First-principles data

crystal; space group; system; lab value; functional; remark; result
Ir2As2TeSe; #4; -; -; HSE06; -; "calculated density 11.06 g/cm³; avg. NN distance rNN 2.479 Å; lattice parameter a 6.059 Å; lattice parameter b 6.061 Å; c 6.061 Å; angle between the a and c axes of the conventional cell 90.88 degrees"
CSi7; #115; neutral Si vacancy (V_Si) (site 1 of 4), C-rich case, periodic cell with 32 atoms; -; PBEsol; -; ΔEf 2.59 eV
AuSnSb (001) surface; #198; 13.3 Å thick film; -; TM; -; WF 4.33 eV
Cu2ZnGeTe4; #82; Sn replacing Cu (Sn_Cu) (site 1 of 2), 1 out of 10; -; vdW-DF3-opt2; doubtful: it includes the strain energy of another functional's geometry; ΔE_sub 1.10 eV
Fe5Ir; Cmmm; -; -; r²SCAN; -; net spin moment 2.43 μB/atom
CoCu8 (001) surface; #139; 3.6 Å thick film; -; PBEsol+DMFT; -; calculated VBM–CBM gap 0.00 eV
BaPt4Si4 (100) surface; #87; 16.9 Å thick film; -; BLYP; -; WF 3.53 eV
Ge3Sb2SeTe5; #1; Bi replacing Ge (Bi_Ge) (site 2 of 3), 1 out of 9; -; HSE06; -; density of states within about 0.4 eV of the Fermi energy 0.309 states/eV per atom
IrRh2Pt (110) surface; #123; 5.7 Å thick film; -; r²SCAN; -; "avg. NN distance rNN 2.641 Å; slab thickness between the outermost nuclei 3.782 Å; shortest nearest-neighbor distance 2.615 Å"
ordered Sn0.25Ge0.75; #166; neutral antisite Ge on the Sn sublattice (Ge_Sn), Ge-rich case, periodic cell with 32 atoms; -; SCAN+rVV10; doubtful: it includes the strain energy of another functional's geometry; ΔEf 0.21 eV
tantalum dihydride (TaH2); #225; (111) surface, 5.2 Å thick film; -; r²SCAN; -; "slab thickness between the outermost nuclei 4.167 Å; shortest nearest-neighbor distance 1.911 Å"
cadmium oxide (CdO); #225; Ga replacing Cd (Ga_Cd), 1 out of 16; -; SevenNet-0 (machine-learned potential); -; ΔE_sub -1.09 eV
Zr3MoRh2; #123; neutral antisite Mo on the Zr sublattice (Mo_Zr) (8-fold site), vs. pure elements, 24 atoms/cell; -; r²SCAN; -; ΔEf 2.88 eV
Cs3MgH5; #140; -; a = 8.402, c = 12.695 Å (diffraction); PBEsol; -; "lattice parameter a 8.152 Å; c 12.59 Å"
Mn2Ga2Sn (10-10) surface; #164; 7.5 Å thick film; -; PET-OMat-S (machine-learned potential); -; surface energy per unit area 1.11 J/m2
TaSiC2; #8; Ge replacing Si (Ge_Si) (site 1 of 2), 1 out of 12; -; HISS; -; density of states within about 0.4 eV of the Fermi energy 0.239 states/eV per atom
Ti5Si3O; #193; neutral N interstitial (N_i), 36-atom host supercell; -; LDA; -; density of states within about 0.4 eV of the Fermi energy 0.530 states/eV per atom
Ir3RhAl4; #139; -; -; HSE06; -; density of states within about 0.4 eV of the Fermi energy 0.226 states/eV per atom
MgCoZn11; P-1; -; -; r²SCAN; -; "lattice parameter a 5.032 Å; lattice parameter b 6.409 Å; c 6.755 Å"
Rh5Zn; -; (101)-oriented slab, ~10 Å slab cut parallel to {331} of the cubic parent structure, with Co occupying the outermost Rh sites; -; r²SCAN; -; "density of states within about 0.2 eV of the Fermi energy 1.066 states/eV per atom; spin polarization P close to the Fermi level -5.12 %; highest spin moment of any atom 2.257 Bohr magnetons"
Rh4Cu; R-3m; (10-11) surface, 6.9 Å film; -; r²SCAN; -; density of states within about 0.2 eV of the Fermi energy 1.488 states/eV per atom
RbMg4Bi3; #123; neutral Mg self-interstitial (Mg_i), 32-atom host supercell; -; HSE06; -; "calculated largest energy gap near the Fermi level 0.407 eV; calculated E_gap (HOMO-LUMO) 0.000 eV"
Au3Zn (11-20) surface; #187; 8.7 Å thick film; -; HSE06; doubtful: it includes the strain energy of another functional's geometry; surface energy per unit area 0.89 J/m2
Mg3Zn2In; -; (110) film, about 9 Å thick (on the ordered crystal's own axes); -; PBEsol; doubtful; density of states within about 0.2 eV of the Fermi energy 0.475 states/eV per atom